First-principles data

- iron antimonate (space group I4_1md): GAM V/N 11.4 A^3/atom
- MoNi8 (space group I4/mmm): PET-OMat-S (machine-learned potential) second-order elastic constant C44 130.3 GPa, Poisson's ratio (Voigt–Reuss–Hill average) 0.307, longitudinal acoustic velocity (polycrystalline average) 5.989 km s⁻¹, polycrystalline transverse sound velocity 3.160 km s⁻¹, Debye temperature ΘD from the average sound velocity 470.1 K
- Ta2Ni3PdAu2 (space group I2_12_12_1): HISS calculated band-gap energy 0.00 eV
- La2SeO5 (space group Aem2): HSE06+D3(BJ) calculated band-gap energy 4.85 eV
- GaBAs2 (space group Cm), same cell size and shape as AlBAs2: PBEsol calculated band-gap energy 0.18 eV
- W3Au (space group Pm-3n): r²SCAN+SOC calculated band-gap energy 0.00 eV
- FePtPdNi5 (space group P4/mmm): rSCAN magnetic moment 0.88 Bohr magnetons per atom
- eta-AuSn4 (space group Ccce): SevenNet-l3i5 (machine-learned potential) V/N 26.3 A^3/atom [observed: AuSn4 (Aea2): volume 24.84 Å³/atom (diffraction)]
- ZrSPo (space group Pnma): rVV10 wavenumber of the lowest-lying optical phonon at the Brillouin zone centre (negative if imaginary) 15.37 cm-1
- vanadium arsenide (space group I4_1md): GAM V/N 14.4 A^3/atom
- MoBiF6 (space group R-3): PBEsol V/N 16.7 A^3/atom
- Sc2InTe (space group P6_3/mmc): PET-OMat-S (machine-learned potential) V/N 25.7 A^3/atom
- zirconium monosulfide (space group P4/nmm), +3% (110) biaxial strain: vdW-DF3-opt2 calculated band-gap energy 0.00 eV [observed: unstrained ZrS (NaCl type, Fm-3m): band gap 0 eV (a metal, no gap)]
- RbMgAuTe2 (space group I-4m2): TM V/N 30.0 A^3/atom
- Nb3Si5C8 (space group P3m1), P = 8 GPa: r²SCAN density of states within about 0.4 eV of the Fermi energy 0.325 states/eV per atom
- LaScP2 (space group R-3m): r²SCAN V/N 23.1 A^3/atom
- MgPbSnS3 (space group P3m1): BEEF-vdW hole eff. mass (directional harmonic avg.) 0.250 mₑ, G_Hill 29.64 GPa, VRH Young's modulus 75.74 GPa, second-order elastic constant C11 88.49 GPa, second-order elastic constant C12 38.51 GPa
- Mo2CrPdN (space group P4/mmm): LDA V/N 12.3 A^3/atom
- B3AlN3As (space group Pmm2): PET-OMat-S (machine-learned potential) (remark: without LO-TO splitting) highest optical phonon frequency at Γ 1101 cm-1
- Sr2MnF6 (space group Cmce), on the lattice of Sr2CuF6: PBEsol magnetic moment 0.56 Bohr magnetons per atom
- VRu3 (space group Pm-3m): HISS second-order elastic constant C44 214.0 GPa, Poisson's ratio (Voigt–Reuss–Hill average) 0.291, longitudinal acoustic velocity (polycrystalline average) 7.047 km s⁻¹, polycrystalline transverse sound velocity 3.825 km s⁻¹, Debye temperature ΘD from the average sound velocity 540.0 K
- W4PtGaS8 (space group F-43m): HSE12s (remark: doubtful: the average over energy may be far from the value at the Fermi level itself, and can even change the other way) density of states within about 0.4 eV of the Fermi energy 0.398 states/eV per atom
- HfTiNb2Si4 (space group Pmmm): rMS-RPBEl density of states within about 0.2 eV of the Fermi energy 0.510 states/eV per atom
- CsClF6 (space group R-3m): SevenNet-0 (machine-learned potential) wavenumber of the lowest-lying optical phonon at the Brillouin zone centre (negative if imaginary) 13.75 cm-1
- AsFCl2 (space group Cm), P = 2 GPa: PBE0 calculated band-gap energy 4.89 eV
- Ag2CuInS4 (space group I-42m), +1.6% (001) biaxial strain: PET-OMat-S (machine-learned potential) E_strain 1.403 meV atom⁻¹, average in-plane stress (tensile positive) 0.611 GPa
- Cs4CdSc2Cl12 (space group R-3m): HSE06 V/N 30.8 A^3/atom
- CsKOsO4 (space group I-4): PBEsol V/N 25.2 A^3/atom
- PbZrO3 (space group Pbam), +2% biaxial strain in the (001) plane: HSE06 electron band mass 0.37 mₑ
- Fe3Co3Ni2 (space group P4mm): MACE-MPA-0 (machine-learned potential) second-order elastic constant C44 133.7 GPa, Poisson's ratio (Voigt–Reuss–Hill average) 0.330
- cerium bromide (space group Cmcm): r²SCAN+D3(BJ) calculated band-gap energy 0.22 eV [observed: CeBr3 (P63/m): optical gap 3.6 eV (film, lowest absorption peak)]
- P2TeS8 (space group C2/m): rVV10 (remark: doubtful: it relaxed to a cell whose proportions differ from the given one's by over 8%) V/N 25.7 A^3/atom